How well do first-principles methods describe Rb6Ba4Cu12Se13 (Im-3)?

Volume: experiment: 25.77 Å³/atom (273 K, diffraction) | calculated: r²SCAN+rVV10 25.07 Å³/atom